Simulation summary

Sn4Ge3C (P-43m, No. 215), uniaxial [111] strain of +1.2% | PBEsol (remark: doubtful) | near-Fermi-level density of states (DOS, window half-width ≈ 0.2 eV) 0.123 states/eV per atom
BeGeCTe (I212121, No. 24), uniaxial [100] strain of -1.6% | r2SCAN | longest Te–neighbour distance in the first coordination sphere 2.592 Å | mean lateral strain ε_lat 0.553 %
TiO2 (titanium dioxide) (P6222, No. 180), -3% (11-20) biaxial strain | HSE06 | computed bandgap 5.11 eV [observed: unstrained TiO2 (phase not stated): band gap 3.0 eV (bulk)]
ilmenite cadmium titanate, -1% (0001) biaxial strain | LDA | total energy per atom referenced to zero strain 2.588 meV/atom | average in-plane normal stress (+ tensile, − compressive) -3.647 GPa
RbPb2I5 (I4/mcm, No. 140), 4 GPa | PET-MAD-S 1.6 (machine-learned potential) | volume per atom 34.2 Å³ per atom
Cs2SnICl5 (I4mm, No. 107) | PET-MAD-S 1.6 (machine-learned potential) | volume per atom 34.5 Å³ per atom
GeSi2N4 (Pm, No. 6), uniaxial [100] strain of +1.6% | PBEsol | unit-cell parameter a 7.887 Å | b-axis length 2.962 Å | unit cell dimension c 7.752 Å | density ρ 3.929 g/cm³ | avg. NN distance rNN 1.758 Å | shortest bond length from N to its first coordination sphere 1.722 Å
SnCdSi2O6 (C2/c, No. 15) | PBEsol | mh* (harmonic average over directions) 1.256 m₀
GeSSe (P3m1, No. 156) | LDA | bulk modulus B 40 GPa
Ni3Al2 (P4/mmm, No. 123), +0.75% (001) biaxial strain | PBEsol (remark: doubtful) | largest single-site spin moment (m_max) 0.160 μB
ordered Ga0.5Al0.5Sb (R3m, No. 160), +1% (0001) biaxial strain | LDA | volume per atom 28.5 Å³ per atom
ordered AlTe0.25S0.25Se0.5, nanosheet | PBEsol (remark: doubtful) | IP 5.44 eV
S (sulfur) (P3121, No. 152) | r2SCAN (remark: doubtful: it relaxed to a cell whose proportions differ from the given one's by over 8%) | arithmetic mean of the Voigt and Reuss shear moduli 6.34 GPa | Young's modulus (Voigt–Reuss–Hill average) 16.09 GPa | single-crystal elastic constant C11 7.64 GPa | single-crystal elastic constant C12 2.88 GPa | single-crystal elastic constant C13 5.41 GPa [observed: S (Fddd): Young's modulus 19.5 GPa; S (orthorhombic, Fddd): shear modulus 5.3 GPa (single crystal, 298 K, isotropic average)]
ordered MgSn0.25Ge0.25Si0.5O3 (P1, No. 1), +2% (100) biaxial strain | PBEsol (remark: doubtful) | mh* (harmonic average over directions) 4.088 m₀
ordered Cd0.5Zn0.5Se (P-4m2, No. 115) | PBE+D4 | E_f -0.60 eV/atom
ordered Ba0.5Sr0.5TiO3 (P4/mmm, No. 123) | HSEsol | computed smallest valence-to-conduction band gap at the same k-point 3.195 eV [observed: Ba0.5Sr0.5TiO3 (alloy, Pm-3m): smallest direct gap 3.96 eV (film, optical transmittance)]
BiCl3 (bismuth chloride), nanosheet | HSE06@PBE | E_vac − E_CBM 3.99 eV
ordered Si1.5Ge0.5C (P3m1, No. 156) | PET-OMAD-S (machine-learned potential) (remark: without LO-TO splitting) | highest optical phonon frequency at Γ 846 cm⁻¹
wurtzite ZnS (P63mc) | Stillinger-Weber (force field) | volume per atom 19.7 Å³ per atom [observed: volume 19.81 Å³/atom (diffraction)]
HfPtSi (Pnma, No. 62), +2.4% (001) biaxial strain | PBEsol | longest Hf–neighbour distance in the first coordination sphere 3.501 Å | strain along the (001) plane normal -1.624 %
RbN2 (I4/mmm, No. 139), -1.5% (100) biaxial strain | r2SCAN | lowest zone-center optical phonon frequency (negative if imaginary) 166.6 cm⁻¹
V3Rh2PtGa3 (P-62m, No. 189) | PBE | unit-cell parameter a 7.306 Å | unit cell dimension c 2.789 Å
RuIr (P4/mmm, No. 123), [001]–[110] shear strain: +2.25% | PBE | computed bandgap 0.00 eV
GaGeSbSe4 (I-4m2, No. 119), 6 GPa | PW91 | near-Fermi-level density of states (DOS, window half-width ≈ 0.2 eV) 0.267 states/eV per atom